Simulation summary

[PET-OMat-S (machine-learned potential)] 2H-CuAlO2, -1% biaxial strain in the (11-20) plane: mean lattice thermal conductivity at 300 K = 48.80 W/(m K), lattice thermal conductivity across the c axis at 300 K = 46.79 W/(m K), lattice thermal conductivity along the c axis at 300 K = 52.84 W/(m K), mean lattice thermal conductivity at 300 K with a single isotope of each element = 49.52 W/(m K) [measured: unstrained CuAlO2 (delafossite, R-3m): thermal conductivity = 3.5 W/(m K) (298 K, bulk material), thermal conductivity = 3.5 W/(m K) (298 K)]
[DFT-r2SCAN] Hf2N2O (space group #139) (remark: doubtful: two programs disagree under PBEsol): mean lattice thermal conductivity at 300 K = 27.11 W/(m K), lattice thermal conductivity along the c axis at 300 K = 18.50 W/(m K), mean lattice thermal conductivity at 300 K with a single isotope of each element = 27.24 W/(m K), birefringence (extraordinary less ordinary index) = -0.372
[PET-OMat-S (machine-learned potential)] MgCd3S4 (space group #156): mean lattice thermal conductivity at 300 K = 9.662 W/(m K), lattice thermal conductivity across the c axis at 300 K = 10.68 W/(m K), lattice thermal conductivity along the c axis at 300 K = 7.620 W/(m K), mean lattice thermal conductivity at 300 K with a single isotope of each element = 10.01 W/(m K)
[PET-MAD-S 1.6+D3(BJ) (machine-learned potential)] wurtzite MgTe (space group P63mc): mean lattice thermal conductivity at 300 K = 12.71 W/(m K), lattice thermal conductivity across the c axis at 300 K = 11.88 W/(m K), lattice thermal conductivity along the c axis at 300 K = 14.38 W/(m K), mean lattice thermal conductivity at 300 K with a single isotope of each element = 13.21 W/(m K)
[PET-MAD-S 1.6 (machine-learned potential)] Mg2SSe (space group P-4m2), +1.5% biaxial strain in the (100) plane: mean lattice thermal conductivity at 300 K = 20.91 W/(m K), lattice thermal conductivity across the c axis at 300 K = 22.67 W/(m K), lattice thermal conductivity along the c axis at 300 K = 17.39 W/(m K), mean lattice thermal conductivity at 300 K with a single isotope of each element = 22.52 W/(m K)
[PET-OMAD-S (machine-learned potential)] Ga2AlN3 (space group #119), -0.8% uniaxial strain along [110]: mean lattice thermal conductivity at 300 K = 103.5 W/(m K), lattice thermal conductivity across the c axis at 300 K = 115.5 W/(m K), mean lattice thermal conductivity at 300 K with a single isotope of each element = 112.2 W/(m K)
[PET-MAD-S 1.6 (machine-learned potential)] HfSiO4 (space group I41/amd), -2% uniaxial strain along [110]: mean lattice thermal conductivity at 300 K = 21.31 W/(m K), lattice thermal conductivity across the c axis at 300 K = 19.79 W/(m K), lattice thermal conductivity along the c axis at 300 K = 24.35 W/(m K), mean lattice thermal conductivity at 300 K with a single isotope of each element = 21.48 W/(m K) [measured: unstrained HfSiO4 (I41/amd): thermal conductivity = 11 W/(m K) (polycrystal, 295 K), thermal conductivity = 13.3 W/(m K) (polycrystal, 97.6% dense, 303 K, laser flash and hot disk)]
[PET-MAD-S 1.6 (machine-learned potential)] InGaAl2N4 (space group #38): mean lattice thermal conductivity at 300 K = 78.49 W/(m K), mean lattice thermal conductivity at 300 K with a single isotope of each element = 80.23 W/(m K)
[DFT-r2SCAN] Li2MgZnAs2 (space group #115), 1 + 1 superlattice: mean lattice thermal conductivity at 300 K = 5.592 W/(m K), lattice thermal conductivity across the c axis at 300 K = 5.879 W/(m K), lattice thermal conductivity along the c axis at 300 K = 5.018 W/(m K), mean lattice thermal conductivity at 300 K with a single isotope of each element = 5.810 W/(m K)
[PET-OMat-S+D3(BJ) (machine-learned potential)] Al3P2As (space group #115), at 4 GPa: mean lattice thermal conductivity at 300 K = 32.53 W/(m K), lattice thermal conductivity across the c axis at 300 K = 37.52 W/(m K), lattice thermal conductivity along the c axis at 300 K = 22.53 W/(m K), mean lattice thermal conductivity at 300 K with a single isotope of each element = 32.53 W/(m K)
[PET-OMAD-S (machine-learned potential)] Y2O2Se (space group #164), -2% uniaxial strain along [11-20]: mean lattice thermal conductivity at 300 K = 15.10 W/(m K), lattice thermal conductivity across the c axis at 300 K = 16.05 W/(m K), lattice thermal conductivity along the c axis at 300 K = 13.22 W/(m K), mean lattice thermal conductivity at 300 K with a single isotope of each element = 15.68 W/(m K)
[PET-MAD-S 1.6 (machine-learned potential)] CdHgTe2 (space group #115), 2 + 2 superlattice: mean lattice thermal conductivity at 300 K = 1.414 W/(m K), lattice thermal conductivity across the c axis at 300 K = 1.414 W/(m K), lattice thermal conductivity along the c axis at 300 K = 1.413 W/(m K), mean lattice thermal conductivity at 300 K with a single isotope of each element = 1.419 W/(m K)
[PET-OMat-S (machine-learned potential)] GaAl2As2Sb (space group #119), +1.5% uniaxial strain along [100]: mean lattice thermal conductivity at 300 K = 25.28 W/(m K), lattice thermal conductivity across the c axis at 300 K = 28.26 W/(m K), mean lattice thermal conductivity at 300 K with a single isotope of each element = 25.65 W/(m K)
[PET-OMat-S (machine-learned potential)] Al4AsSb3 (space group #156), +3% uniaxial strain along [0001]: mean lattice thermal conductivity at 300 K = 24.23 W/(m K), lattice thermal conductivity across the c axis at 300 K = 26.38 W/(m K), lattice thermal conductivity along the c axis at 300 K = 19.94 W/(m K), mean lattice thermal conductivity at 300 K with a single isotope of each element = 24.70 W/(m K)
[PET-MAD-S 1.6+D3(BJ) (machine-learned potential)] AlTe (space group #160): mean lattice thermal conductivity at 300 K = 19.24 W/(m K), lattice thermal conductivity across the c axis at 300 K = 27.88 W/(m K), lattice thermal conductivity along the c axis at 300 K = 1.959 W/(m K), mean lattice thermal conductivity at 300 K with a single isotope of each element = 21.87 W/(m K)
[DFT-r2SCAN] HgZn4SeTe4 (space group #160) (remark: doubtful): mean lattice thermal conductivity at 300 K = 1.841 W/(m K), lattice thermal conductivity along the c axis at 300 K = 0.805 W/(m K), mean lattice thermal conductivity at 300 K with a single isotope of each element = 1.875 W/(m K)
[PET-OMAD-S (machine-learned potential)] InAl3P2As2 (space group P-4m2): mean lattice thermal conductivity at 300 K = 14.71 W/(m K), lattice thermal conductivity across the c axis at 300 K = 17.82 W/(m K), lattice thermal conductivity along the c axis at 300 K = 8.493 W/(m K), mean lattice thermal conductivity at 300 K with a single isotope of each element = 14.73 W/(m K)
[DFT-r2SCAN] Mg2CdZnO4 (space group #115): mean lattice thermal conductivity at 300 K = 23.01 W/(m K), lattice thermal conductivity across the c axis at 300 K = 28.96 W/(m K), lattice thermal conductivity along the c axis at 300 K = 11.12 W/(m K), mean lattice thermal conductivity at 300 K with a single isotope of each element = 24.56 W/(m K)
[PET-MAD-S 1.6+D3(BJ) (machine-learned potential)] BaZnOS (space group Cmcm): mean lattice thermal conductivity at 300 K = 3.843 W/(m K), mean lattice thermal conductivity at 300 K with a single isotope of each element = 3.873 W/(m K)
[DFT-r2SCAN] BaSrF2Br2 (space group P4mm) (remark: doubtful: two programs disagree under PBEsol): mean lattice thermal conductivity at 300 K = 1.813 W/(m K), lattice thermal conductivity across the c axis at 300 K = 2.146 W/(m K), lattice thermal conductivity along the c axis at 300 K = 1.146 W/(m K), mean lattice thermal conductivity at 300 K with a single isotope of each element = 1.821 W/(m K)
[PET-OMat-S (machine-learned potential)] GeSi2 (space group #164), +3% biaxial strain in the (0001) plane: mean lattice thermal conductivity at 300 K = 57.84 W/(m K), lattice thermal conductivity across the c axis at 300 K = 63.97 W/(m K), lattice thermal conductivity along the c axis at 300 K = 45.58 W/(m K), mean lattice thermal conductivity at 300 K with a single isotope of each element = 65.59 W/(m K)
[PET-OMAD-S (machine-learned potential)] AlN: mean lattice thermal conductivity at 300 K = 309.0 W/(m K), lattice thermal conductivity across the c axis at 300 K = 316.6 W/(m K), lattice thermal conductivity along the c axis at 300 K = 293.9 W/(m K), mean lattice thermal conductivity at 300 K with a single isotope of each element = 309.4 W/(m K) [measured: thermal conductivity = 170 W/(m K) (packaging material), thermal conductivity = 180 W/(m K) (ceramic, sintered), thermal conductivity = 285 W/(m K) (wurtzite, 300 K, highest measured value)]
[PET-MAD-S 1.6+D3(BJ) (machine-learned potential)] Al3P2Sb (space group I-4m2), +2% uniaxial strain along [001]: mean lattice thermal conductivity at 300 K = 30.91 W/(m K), lattice thermal conductivity across the c axis at 300 K = 35.51 W/(m K), mean lattice thermal conductivity at 300 K with a single isotope of each element = 31.31 W/(m K)
[DFT-r2SCAN] Mg2Zn3O5 (space group #119), -2% biaxial strain in the (001) plane: mean lattice thermal conductivity at 300 K = 30.09 W/(m K), lattice thermal conductivity across the c axis at 300 K = 35.55 W/(m K), mean lattice thermal conductivity at 300 K with a single isotope of each element = 32.43 W/(m K)
[PET-OMat-S (machine-learned potential)] Ga3Al2Sb5 (space group #44): mean lattice thermal conductivity at 300 K = 24.81 W/(m K), mean lattice thermal conductivity at 300 K with a single isotope of each element = 25.19 W/(m K)
[DFT-r2SCAN] NaBaBi (space group #216): mean lattice thermal conductivity at 300 K = 1.400 W/(m K), mean lattice thermal conductivity at 300 K with a single isotope of each element = 1.401 W/(m K)
[DFT-r2SCAN] InTaO4 (space group #65) (remark: doubtful): mean lattice thermal conductivity at 300 K = 11.11 W/(m K), mean lattice thermal conductivity at 300 K with a single isotope of each element = 11.12 W/(m K)
[PET-MAD-S 1.6 (machine-learned potential)] c-BN: mean lattice thermal conductivity at 300 K = 864.6 W/(m K), mean lattice thermal conductivity at 300 K with a single isotope of each element = 1723 W/(m K) [measured: thermal conductivity = 6 W/(cm K) (cubic, 300 K)]
[PET-OMAD-S (machine-learned potential)] GeSiC2 (space group P-4m2): mean lattice thermal conductivity at 300 K = 208.6 W/(m K), lattice thermal conductivity across the c axis at 300 K = 220.2 W/(m K), lattice thermal conductivity along the c axis at 300 K = 185.5 W/(m K), mean lattice thermal conductivity at 300 K with a single isotope of each element = 342.4 W/(m K)
[PET-MAD-S 1.6 (machine-learned potential)] Mg2ZnP2 (space group #156): mean lattice thermal conductivity at 300 K = 2.270 W/(m K), lattice thermal conductivity across the c axis at 300 K = 2.592 W/(m K), lattice thermal conductivity along the c axis at 300 K = 1.625 W/(m K), mean lattice thermal conductivity at 300 K with a single isotope of each element = 2.299 W/(m K)
[DFT-PBEsol] anatase (TiO2), +4.5% shear strain between [100] and [001] (remark: doubtful): mean lattice thermal conductivity at 300 K = 8.458 W/(m K), lattice thermal conductivity along the c axis at 300 K = 5.080 W/(m K), mean lattice thermal conductivity at 300 K with a single isotope of each element = 8.483 W/(m K) [measured: TiO2 (I41/amd): thermal conductivity = 4.3 W/(m K) (film, 345 nm, along c, 295 K, time-domain thermoreflectance); TiO2 (anatase, I41/amd): thermal conductivity = 5.7 W/(m K) (300 nm polycrystalline sputtered film, through-thickness, electrical conductivity below 3 S/m, pulsed light heating thermoreflectance)]
[DFT-r2SCAN] t-HfO2: mean lattice thermal conductivity at 300 K = 4.140 W/(m K), lattice thermal conductivity across the c axis at 300 K = 4.374 W/(m K), lattice thermal conductivity along the c axis at 300 K = 3.672 W/(m K), mean lattice thermal conductivity at 300 K with a single isotope of each element = 4.144 W/(m K) [measured: HfO2 (phase not stated): thermal conductivity = 1.14 W/(m K) (298 to 698 K), thermal conductivity = 1.67 W/(m K) (311 K)]